Calculated properties

compound & symmetry & system & theory & remark & result & measured \\
\hline
LiBiSe₂(110) surface & #227 & - & r2SCAN+rVV10 & - & γ_surf 0.49 J/m^2 & - \\
LaCuO₃ & #63 & spin-restricted & r2SCAN+U & - & average volume per atom 14.9 Å3/atom & LaCuO3 (P4/mmm): volume 11.59 Å³/atom (diffraction) \\
Mg3B4O & R-3m & - & r²SCAN & - & modulus of rigidity 122 GPa; Young's modulus 290 GPa & - \\
CrFe3Si2 & P-3m1 & - & r²SCAN & - & density ρ 7.24 g cm⁻³; formation energy ΔE_cp relative to the most competing phases 69 meV atom⁻¹; energy of cohesion 4.63 eV/atom & - \\
tetragonal LaVO₄ & #141 & - & r2SCAN+U & - & calculated minimum direct band gap 3.50 eV & - \\
K₂NiTe₂ & #71 & - & HSE06 & - & calculated VBM–CBM gap 1.28 eV & - \\
HfTi2TaN4 & I4/mmm & - & anisotropic Eliashberg theory in PBEsol & - & anisotropic Eliashberg T_c 18.8 K & - \\
CuCdMnPtO₆ & #47 & temperature: 300 & r2SCAN+rVV10 & - & τ_4ph⁻¹/τ_tot⁻¹ for heat-carrying modes (r2SCAN-BTE, T = 300 K) 6.1 %; phonon mean free path at which the normalized cumulative κ_L reaches 0.5 (BTE with r2SCAN, T = 300 K) 68.5 nm & - \\
LaSn₃(101̄1) surface & #166 & - & LDA & - & γ_surf 0.75 J/m^2 & - \\
Cs₂RbAg(100) surface & #11 & - & r²SCAN & - & work function Φ 1.82 eV & - \\
Zr₃NbN₄(310) surface & #221 & - & r²SCAN & - & γ_surf 1.95 J/m^2 & - \\
CsFe4Te4 & Cmmm & - & r²SCAN & metallic, and in good metals electrons carry most of the heat & Debye velocity v_D 1.59 km/s; fastest elastic wave speed in any crystal direction 3.06 km/s; minimum acoustic velocity v_min over all propagation directions 0.99 km/s; longitudinal acoustic impedance of the polycrystalline aggregate 12.8 MRayl; minimum lattice thermal conductivity at 300 K (Cahill model) 0.30 W m-1 K-1 & - \\
Na₃CaFe₂(PO₄)₃ & #12 & - & r2SCAN+U & without LO-TO splitting & highest Γ-point phonon frequency 1172 cm⁻¹ & - \\
MoB2O6 & C2 & - & HSE06 & - & calculated minimum direct band gap 5.86 eV; bandgap calculated with spin–orbit coupling (SOC) 5.85 eV; density ρ 2.47 g cm⁻³; formation energy ΔE_cp relative to the most competing phases 50 meV atom⁻¹ & - \\
Sc₂Mg₁₂N₃ & #166 & spin-orbit: if heavy & phonons alone in r2SCAN, at 300 K & - & ρ_ph(300 K) from r2SCAN with any SOC correction 10.86 uOhm cm; electronic mean free path ℓ at T = 300 K from r²SCAN, with any spin–orbit coupling correction included 17.7 nm & - \\
Rb₂Mo₃O₉(SeO₃) & #160 & - & r²SCAN & - & formation energy per atom -1.84 eV/atom & - \\